r2SCAN meta-GGA predicts that quaternary Heusler MnFeCoGa ((001) biaxial strain, ε = +1.5%) has a theoretical VBM–CBM gap of 0.0 eV.
DFT (PBEsol) predicts that thortveitite-type Sc2Ge2O7 (under 9 GPa) has a theoretical VBM–CBM gap of 4.6 eV.
HSE06 hybrid DFT gives Cs4TaNb3N8 in P-4 a theoretical VBM–CBM gap of 2.7 eV.
HSEsol predicts that MgCo2O4 in Fd-3m has a theoretical VBM–CBM gap of 4.0 eV.
When MgGeO3 (Pbca) is measured, the optical gap is 5.68 eV (polycrystal, 295 K, diffuse reflectance). HSE06 hybrid DFT gives post-perovskite MgGeO3 in Cmcm a theoretical VBM–CBM gap of 4.8 eV.
DFT (PBEsol) predicts that monoclinic LaY2Co4Ga2 in C2/m, monoclinic (uniaxially strained by +2.25% along [001]) has a theoretical VBM–CBM gap of 0.0 eV.
HSE06 hybrid DFT predicts that rhombohedral KTlMnSnI6 in R3, rhombohedral has a theoretical VBM–CBM gap of 2.2 eV.
r2SCAN meta-GGA predicts that trigonal MgHg7S4Se4 in P3m1, trigonal (+2.4% (11-20) biaxial strain, out-of-plane dimension fixed) has a theoretical VBM–CBM gap of 0.0 eV.